hybrid DFT (HSE06) run on NiPdAl (P4/mbm), superlattice with a 1 + 1 repeat finished: volume = 13 Å³ per atom
MACE-MPA-0 (machine-learned potential) run on Pd2NiPtSi2 (P-4m2), superlattice with a 1 + 1 repeat finished: volume = 14 Å³ per atom
PET-OMat-S (machine-learned potential) run on CoNi2InSb (P-6m2) finished: volume = 16 Å³ per atom
SevenNet-0 (machine-learned potential) run on Ti2ZnCdMg4 (P4/mmm), superlattice with a 1 + 1 repeat (remark: not the ground state) finished: volume = 19 Å³ per atom
r2SCAN+rVV10 run on wurtzite GaP finished: volume = 20 Å³ per atom [experiment: GaP (F-43m): volume 20.24 Å³/atom (diffraction)]
hybrid DFT (HSE06) run on HfFeIr2Co2Al2 (P-4m2) finished: volume = 14 Å³ per atom
hybrid DFT (HSE06) run on CuO (P42/mmc) finished: volume = 11 Å³ per atom [experiment: CuO (C2/c): volume 9.85 Å³/atom (diffraction)]
rVV10 run on CdCN2 (R-3m) finished: volume = 14 Å³ per atom [experiment: volume 13.10 Å³/atom (diffraction)]
DFT-PBEsol run on AlGaSe3 (Pmm2), 1 + 1 superlattice finished: volume = 25 Å³ per atom
PET-OMAD-S+D3(BJ) (machine-learned potential) run on InBiTe2 (R-3m) finished: volume = 30 Å³ per atom
DFT (r2SCAN) run on V2Ru3Ir3 (R-3m), superlattice with a 2 + 2 repeat finished: volume = 14 Å³ per atom
rigid-ion Morse (force field) run on cubic SrTiO3 finished: volume = 12 Å³ per atom [experiment: volume 11.91 Å³/atom (diffraction)]
PET-OMat-S (machine-learned potential) run on MnFeCo6Ga4 (Cmmm), superlattice with a 1 + 1 repeat finished: volume = 12 Å³ per atom
DFT-PBEsol run on Cu2C2N2SeS (P3m1), superlattice with a 1 + 1 repeat finished: volume = 18 Å³ per atom
DFT (r2SCAN) run on Ti2Co4CuRh (P4/mmm), superlattice with a 1 + 1 repeat (remark: doubtful) finished: volume = 12 Å³ per atom
EAM (force field) run on FeCoPd3 (R3m) finished: volume = 14 Å³ per atom
HISS run on TaRuGe (Pnma) finished: volume = 15 Å³ per atom
rev-vdW-DF2 run on HfS2 (P63/mmc) finished: volume = 22 Å³ per atom
BEEF-vdW run on TaPtSe4 (P-3m1), superlattice with a 1 + 1 repeat (remark: doubtful: it relaxed to a cell whose proportions differ from the given one's by over 8%) finished: volume = 25 Å³ per atom
DFT (r2SCAN) run on Pt10InPb (Pmmm) finished: volume = 16 Å³ per atom
hybrid DFT (HSE06) run on Sr2CuBi (Fm-3m) finished: volume = 32 Å³ per atom
DFT-PBEsol run on D022 NbAl3 finished: volume = 16 Å³ per atom
DFT (r2SCAN) run on MoCr5 (Cmmm) finished: volume = 12 Å³ per atom
hybrid DFT (HSE06) run on YLuGe2 (Pbcm), superlattice with a 2 + 2 repeat finished: volume = 22 Å³ per atom
LAK run on Al2AsP (P-3m1), superlattice with a 2 + 2 repeat finished: volume = 17 Å³ per atom
DFT (r2SCAN) run on Co2TeSeS2 (P21), superlattice with a 2 + 2 repeat (remark: doubtful: the cells may be in different spin or electronic states, so their differences needn't come from the stated change) finished: volume = 17 Å³ per atom
DFT (r2SCAN) run on Y2Si3Ge3 (C2/m), superlattice with a 2 + 2 repeat finished: volume = 20 Å³ per atom
r2SCAN+D3(BJ) run on MgCdScN (P2/c), 2 + 2 superlattice finished: volume = 18 Å³ per atom
PET-OMat-S (machine-learned potential) run on L12 TiPd3 (Pm-3m) finished: volume = 15 Å³ per atom [experiment: volume 13.94 Å³/atom (diffraction)]
DFT-PBEsol run on Fe2InS2 (I4/mmm) finished: volume = 16 Å³ per atom
r2SCAN+D3(BJ) run on HfTiBr3Cl3 (P-31m), superlattice with a 2 + 2 repeat finished: volume = 28 Å³ per atom
MACE-MPA-0 (machine-learned potential) run on TiNbCo2Cu2 (P-3m1) finished: volume = 13 Å³ per atom